1. CaYPd4Si2P2 (#99): PET-OMat-S (machine-learned potential) atomic volume 17 Å³/atom
2. Ru9Pt (#187): DFT-r2SCAN atomic volume 14 Å³/atom
3. SnGePb6 (Pmm2), at 1 GPa: DFT-PBEsol atomic volume 37 Å³/atom
4. PdSn3Bi3 (#107): PET-MAD-S 1.6 (machine-learned potential) atomic volume 27 Å³/atom
5. ordered Cd0.25Hg0.75Se (#160): SevenNet-l3i5 (machine-learned potential) atomic volume 31 Å³/atom
6. VGaO2 (#166): DFT-PBEsol atomic volume 11 Å³/atom
7. Sr2CaPBi (#123), at p = 1.5 GPa: DFT-PBEsol atomic volume 34 Å³/atom
8. 2H-WSe2 (#194): GFN1-xTB (tight binding) atomic volume 19 Å³/atom; vs observed: volume = 20.15 Å³/atom (diffraction)
9. BaSrNiSbO6 (#216): SevenNet-0 (machine-learned potential) atomic volume 13 Å³/atom
10. Sr3In2O5Te (P4/mmm): DFT-PBEsol atomic volume 18 Å³/atom
11. Cu5Zn4Al (#123): PET-OMAD-S (machine-learned potential) atomic volume 12 Å³/atom
12. B2 LuZn, (001) biaxial strain, ε = -2.4%: PBEsol+D3(BJ) atomic volume 19 Å³/atom; vs observed: unstrained LuZn (Pm-3m): volume = 21.27 Å³/atom (diffraction)
13. MgAg2SnTe4 (#42): DFT-PBEsol atomic volume 33 Å³/atom
14. Ga2BiSb (P-4m2), P-4m2 order with 17% unlike pairs: DFT-PBEsol atomic volume 30 Å³/atom
15. Ti2FePdSb2 (#122), at p = 2.5 GPa: DFT-r2SCAN atomic volume 18 Å³/atom
16. In5GaAs2Sb4 (Cm): optPBE-vdW atomic volume 33 Å³/atom
17. TiZrN2 (P-6m2): DFT-r2SCAN atomic volume 11 Å³/atom
18. ordered Cd0.5Hg0.5BeS2 (#121): DFT-r2SCAN atomic volume 19 Å³/atom
19. CoAg2Cu2Al5 (Cm): HSE03 atomic volume 15 Å³/atom
20. ordered In0.125Al0.875As0.875P0.125 (#8), at p = 4 GPa: DFT-r2SCAN atomic volume 22 Å³/atom
21. spinel MgTi2O4, (111) biaxial strain, ε = -1.2%: DFT-PBEsol atomic volume 11 Å³/atom
22. Co2Pd6Ni (Fmmm): EAM (force field) atomic volume 14 Å³/atom
23. C18H10Cl2O2S2 (P-1), at 4.5 GPa: r²SCAN+D3(BJ) atomic volume 9 Å³/atom; vs observed: C18H10Cl2O2S2 (P-1) at ambient pressure: volume = 11.20 Å³/atom (130 K, diffraction)
24. CsCl-type TiRu, -0.5% [111] uniaxial strain: DFT-HSE06 atomic volume 14 Å³/atom; vs observed: unstrained TiRu (Pm-3m): volume = 14.42 Å³/atom (diffraction)
25. Sr2Ca2Sb2Te (I4/mmm): BEEF-vdW atomic volume 40 Å³/atom
26. Ag2CuIn (#123): DFT-PBEsol atomic volume 16 Å³/atom
27. Nb6FeAl2 (P-62m): DFT-HSE06 atomic volume 17 Å³/atom
28. Sb2S3 (#167): DFT-PBEsol (remark: doubtful: it relaxed to a cell whose proportions differ from the given one's by over 8%) atomic volume 26 Å³/atom; vs observed: Sb2S3 (Pnma): volume = 24.30 Å³/atom (diffraction)
29. Na2SeCl2Br4 (#87): DFT-HSE06 atomic volume 29 Å³/atom
30. C7H3F2Sb (#11): SevenNet-l3i5+D3(BJ) (machine-learned potential) atomic volume 12 Å³/atom
31. KInP2S7 (#5): DFT-PBEsol atomic volume 25 Å³/atom; vs observed: volume = 24.74 Å³/atom (diffraction)
32. IrCo4 (#12): DFT-PBEsol atomic volume 11 Å³/atom